Computed values

Q: What does DFT-PBE give for RuTiSi4 [R-3m]?
A: The DOS within ~0.2 eV of E_F is 0.381 states/eV per atom.

Q: What does DFT-PBEsol give for Ni4GeSi [Pmn2_1] (-1% strain applied along the [010] axis)?
A: The DOS within ~0.4 eV of E_F is 0.443 states/eV per atom, the strain energy is 0.429 meV per atom and the axial stress under uniaxial loading (tensile positive) is -1.516 GPa.

Q: What does vdW-DF-C09 give for MgCr2O4 [Cmc2_1]?
A: The V/N is 9 Å3/atom.
Experimentally, MgCr2O4 (Fd-3m) has a volume of 10.32 Å³/atom (293 K, diffraction).

Q: What does DFT-r2SCAN give for Nb [Fm-3m]?
A: The V/N is 19 Å3/atom.
In the lab, Nb (Im-3m) shows a volume of 18.07 Å³/atom (diffraction).

Q: What does BLYP give for Ti2AlC MAX phase [P63/mmc]?
A: The DOS within ~0.2 eV of E_F is 0.374 states/eV per atom.

Task: estimate the DFT-PBEsol result for Sr2ZrTiO6 [I4/m].
Answer: energy relative to the Pmm2 phase -30.82 meV per atom

Task: estimate the MACE-MPA-0 (machine-learned potential) result for MgZn5S5Te [P3m1].
Answer: elastic stiffness c44 12.80 GPa, Voigt-Reuss-Hill Poisson ratio ν_VRH 0.345, polycrystalline longitudinal elastic wave velocity v_l 4.548 km s⁻¹, S-wave velocity of the polycrystalline material 2.213 km s⁻¹ and Debye characteristic temperature from elastic data 264.0 K

Task: estimate the r2SCAN+rVV10 result for InGaSSe [R3m] (+1.5% strain applied along the [11-20] axis).
Answer: calculated band gap 1.1 eV

Q: What does WC give for NaCl-type LaTe?
A: The DOS within ~0.2 eV of E_F is 0.678 states/eV per atom and the mean Fermi speed is 6.565 10⁵ m/s.

Task: estimate the MACE-MPA-0 (machine-learned potential) result for ScAl2GaO6 [R3].
Answer: formation energy from the elements -3.0 eV atom⁻¹

Q: What does DFT-PBEsol give for full-Heusler Co2FeAl?
A: The mean Fermi speed is 5.974 10⁵ m/s and the maximum site-projected spin moment is 2.689 Bohr magnetons.
Measurements on CoFe0.5Al0.5 (Pm-3m) find an ordered moment of 2.68 μB (film, 10 nm, for Fe, 300 K, XMCD sum rules).

Q: What does HSE06@PBE give for cubic BaSnO3 [Pm-3m]?
A: The calculated E_g^dir is 2.441 eV.
Experiment gives it a smallest direct gap of 3.1 eV (cubic perovskite, single crystal, optical transmission).